Computed values

Ag2LiGaF6 (silver lithium gallium fluoride) in Fm-3m by HSE06+BSE -> binding energy of the first direct exciton 1.664 eV, n(589 nm) with excitonic effects 1.686
MgCN2 in R-3m, uniaxial strain ∥ [0001]: +3%, transverse dimensions constant by HSE06+BSE -> binding energy of the first direct exciton 1.759 eV, E_opt (first bright exciton) 5.320 eV, n(589 nm) with excitonic effects 1.922
ScAl3N4 (scandium aluminum nitride) in Amm2, under 2 GPa by HSE06+BSE -> binding energy of the first direct exciton 0.300 eV, n(589 nm) with excitonic effects 2.367
ThCs2I2Br4 in C2/m by HSE06+BSE (remark: doubtful) -> binding energy of the first direct exciton 1.481 eV, E_opt (first bright exciton) 3.503 eV, n(589 nm) with excitonic effects 2.044
cubic HfCs2Br6 by HSE06+BSE -> binding energy of the first direct exciton 1.749 eV, E_opt (first bright exciton) 3.236 eV, n(589 nm) with excitonic effects 1.964
Pb2ClF5 in I4mm by G0W0+BSE -> binding energy of the first direct exciton 1.843 eV, E_opt (first bright exciton) 3.639 eV, n(589 nm) with excitonic effects 1.863
Ba2AlTaO6 (barium aluminum tantalum oxide) in Fm-3m by HSE06+BSE -> binding energy of the first direct exciton 0.763 eV, n(589 nm) with excitonic effects 2.203
theta-Al2O3 in C2/m by G0W0+BSE -> binding energy of the first direct exciton 0.718 eV, E_opt (first bright exciton) 7.229 eV, n(589 nm) with excitonic effects 1.699 [measured: Al2O3 (R-3c): exciton binding 0.13 eV (from a model of the critical points, by vacuum ultraviolet spectroscopy); Al2O3 (sapphire, R-3c): refractive index 1.77 (visible)]